Computed values

## trigonal Zn$_3$STe$_2$ [No. 156]
DFT-PBEsol results
min. optical phonon freq. at Γ (imag. as negative): 18.95 1/cm

## AuInGeSe2S2 [C2], +1.6% uniaxial strain along [100], other dimensions held
hybrid DFT (HSE06) results
avg. NN distance r$_{NN}$: 2.360 Å
smallest first-neighbour distance of germanium: 2.241 Å
maximum first-shell bond length around germanium: 2.372 Å

## tetragonal magnesium germanium arsenide [No. 115]
DFT (r2SCAN) results
electronic density of states near the Fermi level (within about 0.2 eV): 0.085 states/eV per atom
G$_{Hill}$: 27.01 GPa
E$_{Hill}$: 70.42 GPa
C$_{11}$: 107.0 GPa
C$_{12}$: 22.10 GPa
C$_{13}$: 44.55 GPa

## tetragonal AlTl$_2$Mn$_5$ [No. 139]
MACE-MPA-0 (machine-learned potential) results
remark: not the ground state; doubtful: it relaxed to a cell whose proportions differ from the given one's by over 8%; without LO-TO splitting
maximum zone-center phonon frequency (no LO-TO splitting): 270 1/cm

## triclinic C$_{22}$H$_{24}$S$_2$ [No. 2], P = 1.5 GPa
GAM results
theoretical E$_{gap}$: 2.6 eV

## tetragonal tribarium silicate [No. 140]
rigid-ion Morse (force field) results
volume: 17 Å³ per atom
experiment: volume = 16.62 Å³/atom (diffraction)

## orthorhombic Pd$_3$PtMg$_2$ [No. 65], +2.25% equibiaxial strain in (001)
DFT (r2SCAN) results
electronic density of states near the Fermi level (within about 0.2 eV): 0.383 states/eV per atom
strain energy: 4.116 meV atom⁻¹
average in-plane normal stress (+ tensile, − compressive): 1.936 GPa

## tetragonal ZnNi$_2$Sc [No. 123], with the lattice vectors of TiNi$_2$Zn
DFT-PBEsol results
C$_{13}$: 164.4 GPa
C$_{33}$: 252.3 GPa
C$_{44}$: 82.28 GPa
VRH Poisson's ratio: 0.381

## rhombohedral HgCsN$_3$O$_6$ [No. 146]
DFT (r2SCAN) results
volume: 16 Å³ per atom

## orthorhombic AlGa$_4$As$_2$Sb$_3$ [No. 44]
PET-OMAD-S (machine-learned potential) results
volume: 26 Å³ per atom

## YAuZn4 [F-43m]
DFT (LDA) results
formation energy per atom: -0.3 eV per atom

## LiCd2GaS4 [I-4]
DFT-PBEsol results
directionally averaged hole effective mass (harmonic mean): 0.471 m_0

## monoclinic InAlCu$_4$S$_6$ [No. 8], ε_[001] = +1%, uniaxial
DFT (r2SCAN) results
maximum first-shell bond length around copper: 2.351 Å
mean transverse normal strain: -0.337 %

## K4HClBr2 [P2/m]
DFT (r2SCAN) results
theoretical E$_{gap}$: 4.3 eV

## monoclinic ordered WSe$_{0.75}$Te$_{1.25}$ [No. 8]
r2SCAN+rVV10 results
formation energy per atom: -0.3 eV per atom

## tetragonal silver gallium telluride [No. 122], ε_[110] = -1%, uniaxial
hybrid DFT (HSE06) results
theoretical E$_{gap}$: 1.2 eV
experiment: unstrained AgGaTe2 (chalcopyrite, I-42d): band gap = 1.32 eV (300 K)

## CuAs2O6 [P-1], -1.6% uniaxial strain along [010]
CAM-B3LYP results
magnetic moment: 0.1 Bohr magnetons per atom

## monoclinic Ni$_4$TiZrHfAs$_3$P [No. 6], -2% equibiaxial strain in (001)
MACE-MPA-0 (machine-learned potential) results
strain energy: 8.877 meV atom⁻¹
average in-plane normal stress (+ tensile, − compressive): -4.727 GPa

## tetragonal potassium hexafluorotantalate [No. 132]
DFT-PBEsol results
C$_{11}$: 28.09 GPa
C$_{12}$: 16.17 GPa
C$_{13}$: 12.50 GPa
C$_{33}$: 24.12 GPa
C$_{44}$: -0.06 GPa

## trigonal NbTaMn [No. 156]
DFT-PBEsol results
formation energy per atom: 0.0 eV per atom

## orthorhombic Cr$_3$WV$_4$N$_4$ [No. 38]
MACE-MPA-0 (machine-learned potential) results
formation energy per atom: -0.7 eV per atom

## Cu2As2O7 [C2/m], -0.8% uniaxial strain along [001]
DFT (r2SCAN) results
magnetic moment: 0.2 Bohr magnetons per atom

## orthorhombic Al$_3$Co$_3$Nb$_2$TaLi$_3$ [No. 44], Imm2 ordering, 33% unlike pairs
DFT-PBEsol results
magnetic moment: 0.0 Bohr magnetons per atom

## triclinic Ta$_4$WCrZr$_2$C$_8$ [No. 2], +3% biaxial strain in (001), no Poisson relaxation
DFT (r2SCAN) results
avg. NN distance r$_{NN}$: 2.216 Å
smallest first-neighbour distance of tantalum: 2.164 Å
maximum first-shell bond length around tantalum: 2.344 Å

## Ba2BiSbO6 [Cm]
hybrid DFT (HSE06) results
theoretical min. direct gap: 1.624 eV
median optical transition energy: 7.150 eV

## hexagonal CoHf$_6$Se$_2$ [No. 189], ε_[1-100] = +1.6%, uniaxial
MACE-MPA-0 (machine-learned potential) results
strain energy: 1.586 meV atom⁻¹
stress along the uniaxial loading direction (positive for tension): 1.701 GPa

## tetragonal Cu$_3$Mn$_2$Hf [No. 123]
HSE03 results
remark: doubtful: it relaxed to a cell whose proportions differ from the given one's by over 8%
magnetic moment: 0.1 Bohr magnetons per atom

## Ag8InSn2 [C2/m]
hybrid DFT (HSE06) results
electronic density of states near the Fermi level (within about 0.4 eV): 0.260 states/eV per atom

## tetragonal Ni$_4$Cu$_3$W [No. 139]
OFR2 results
remark: doubtful: it includes the strain energy of another functional's geometry
formation energy per atom: 0.0 eV per atom

## Cu2MoCl6 [R-3]
SOGGA results
remark: doubtful: it includes the strain energy of another functional's geometry
formation energy per atom: -0.7 eV per atom

## hexagonal ZrBaAs$_2$ [No. 194], +0.5% equibiaxial strain in (10-10)
DFT-PBEsol results
electronic density of states near the Fermi level (within about 0.2 eV): 0.208 states/eV per atom
strain energy: 0.454 meV atom⁻¹
average in-plane normal stress (+ tensile, − compressive): 0.585 GPa

## WMn4Al [F-43m]
HSE03 results
remark: doubtful
volume: 16 Å³ per atom